DFT results

compound; symmetry; case; functional; calculated band gap Eg [eV]; measured
Au3GaSn(010) surface; P21/m; 6.3 Å film; r2SCAN+SOC; 0.00; -
Pt5P2; C2/c; -; HSE06; 0.00; -
WC-type ZrSe; P-6m2; (11-20) surface, 15.9 Å film; HSE06; 0.27; -
TiIrCoGe; I-4m2; -; HSE06; 0.00; -
ordered Ba0.5Sr1.5Zn; C2/m; -; r2SCAN+D3(BJ)-ATM; 0.00; -
MoIr8; -; (100) film, about 8 Å thick ({110} on the underlying cubic axes), with Pt for the outermost Ir; HSE06; 0.00; -
CaAlAsO(11-20) surface; P63mc; 5.8 Å film; r2SCAN; 2.01; -
MoP; I41md; (110) surface, 7.9 Å film; r2SCAN; 0.00; bulk MoP (P-6m2): band gap = 0 eV (a metal, no gap)
Cd3SnS2Se2; Pmm2; -; vdW-DF-C09; 0.00; -
MgMnP(100) surface; P4/nmm; 3.7 Å film; HSE06; 0.00; -
YRh2B2C; I4/mmm; (100) surface, 9.4 Å film; HSE06; 0.00; -
Ga4SiO8; C2/m; -; HSE06; 4.59; -
Sr2BiSbO2Te3; Cm; -; ωB97X; 5.27; -
InSb2; P6/mmm; -; LDA; 0.00; -
In2S2Se; R-3m; -; HSE06+D3; 1.21; -
VPt7(100) surface; I4/mmm; 5.8 Å film; r2SCAN; 0.00; -